ordered Na0.25Li1.75O (P-43m, cubic) by rSCAN => ΔE_f -1.8 eV/atom
SnSe2, free-standing 2D crystal by PBEsol => ΔE_f -0.3 eV/atom
TaNbTiN3 (P-62m, hexagonal) by PBEsol => ΔE_f -1.5 eV/atom
NbO2Br (P4/mmm) by PBEsol (remark: doubtful: it includes the strain energy of another functional's geometry) => ΔE_f -2.1 eV/atom
InCuO (Cmme, orthorhombic) by r²SCAN (remark: doubtful: it includes the strain energy of another functional's geometry) => ΔE_f -0.5 eV/atom
ScBiAl2O6 (R3, rhombohedral) by r²SCAN (remark: doubtful: it includes the strain energy of another functional's geometry) => ΔE_f -2.9 eV/atom
Hf4CN (P2/c, monoclinic) by LAK (remark: doubtful: it includes the strain energy of another functional's geometry) => ΔE_f -1.0 eV/atom
Ag6Cr2GeF18 (P321, trigonal) by PBE+U => ΔE_f -2.1 eV/atom
ordered MoSe1.5Te0.5 (Pmn21, orthorhombic) by PBE+D3(BJ) => ΔE_f -0.6 eV/atom
SrPd2AsSb (I4mm) by PBEsol => ΔE_f -0.8 eV/atom
Ag3AsSe3 (R3c) by PBE => ΔE_f -0.1 eV/atom; vs measured: formation enthalpy = -101.8 kJ/mol, or -0.1507 eV/atom (powder, 298 K, EMF with solid electrolyte)
ordered Ta0.5Nb0.5N (Imm2, orthorhombic) by TPSS (remark: doubtful: it includes the strain energy of another functional's geometry) => ΔE_f -1.2 eV/atom
InGaPAs (P3m1) by PBE => ΔE_f -0.2 eV/atom
ordered Hf0.375Ti0.625Si (Pm, monoclinic) by PBE => ΔE_f -0.8 eV/atom
CuBiNF (P3m1, trigonal) by rev-vdW-DF2 => ΔE_f -0.3 eV/atom
Li2BiAsF12 (P-1) by PBE => ΔE_f -2.3 eV/atom